DFT results

According to HSE12, VSnS4 (space group No. 14) has a net spin moment of 0.22 Bohr magnetons per atom.
According to MVS, Mg2CdHgZn2Te6 (space group No. 5) has a theoretical energy band gap of 2.58 eV.
At the HSE06 hybrid DFT level, the S_Se defect (site 4 of 4) in Mo2RuSe4 (space group No. 2) (1 out of 16) shows a lattice parameter a of 6.630 Å, a length of lattice vector b of 6.674 Å, a lattice parameter c of 6.793 Å, an average nearest-neighbor distance at the 4-coordinate dopant site of 2.449 Å and a lattice volume change on a per-atom basis of -0.781 %.
At the HSE06 hybrid DFT level, a slab model of the (10-10) surface of Sr2LaAg6 (approximately 14 Å in thickness, {11-20}-oriented with respect to the parent hexagonal axes) shows a vacuum work function of 3.10 eV.
At the GGA-PBEsol level, the neutral Rh_Ir defect (next to 8 Co and 4 Ni) in Ir2RhCo4Ni (space group No. 123) (pure-element reservoirs, 32-atom supercell) shows a ΔE_f of 0.15 eV.
According to r2SCAN meta-GGA, Y2Sc3 (space group I4/mmm) has a density of states within about 0.4 eV of the Fermi energy of 1.654 states/eV per atom.
At the HSE06 hybrid DFT level, CoRhNi4Si6 (space group No. 139) (remark: doubtful: it includes the strain energy of another functional's geometry) shows an enthalpy of formation of -0.33 eV per atom.
According to rVV10, the I_S defect (site 2 of 3) in Sb4S3SeTe2 (space group No. 160) (x_I = 4.76%) has a lattice parameter a of 4.219 Å, a lattice parameter c of 57.10 Å, an average nearest-neighbor distance at the 3-coordinate dopant site of 3.318 Å and a lattice volume change on a per-atom basis of 3.744 %.
At the AK13 level, the Si_Sn defect in ZnSnSb2 (space group No. 122) (1 out of 8) shows a theoretical largest gap near E_F of 0.371 eV and a theoretical HOMO-LUMO gap of 0.371 eV. When undoped ZnSnSb2 (I-42d) is measured, the band gap is 0.4 eV.
At the r2SCAN meta-GGA level, the (100) surface of TiMo (space group Pmmn) (11.1 Å film) shows an E_surf of 2.41 J/m2.
At the r2SCAN meta-GGA level, the Co_Au defect in bcc Au (x_Co = 6.25%) (remark: doubtful) shows a density of states within about 0.4 eV of the Fermi energy of 0.304 states/eV per atom, a spin polarization around the Fermi energy of -6.64 % and a total magnetic moment per cell of 2.148 Bohr magnetons.
At the r2SCAN meta-GGA level, the Fe_Mo defect (site 2 of 2) in ZrMo2ReS8 (space group No. 25) (1 out of 4) shows a density of states within about 0.4 eV of the Fermi energy of 0.338 states/eV per atom.
At the HSE06 hybrid DFT level, a (010) slab of In5P4Sb (space group No. 8) (6.4 Å thick film) shows a theoretical energy band gap of 1.09 eV.
According to optB88-vdW+U, Li3AgO4 (space group No. 47) has a density of states within about 0.4 eV of the Fermi energy of 0.213 states/eV per atom.
At the HSE06 hybrid DFT level, Cu10In5B5AsS19 (space group P1) shows a theoretical largest gap near E_F of 1.362 eV, a theoretical HOMO-LUMO gap of 0.602 eV and a largest single-site spin moment (m_max) of 0.166 Bohr magnetons.
According to GGA-PBEsol, the (110) surface of ZrTi3V2C6 (space group C2/m) (8.7 Å film) has an E_surf of 2.69 J/m2.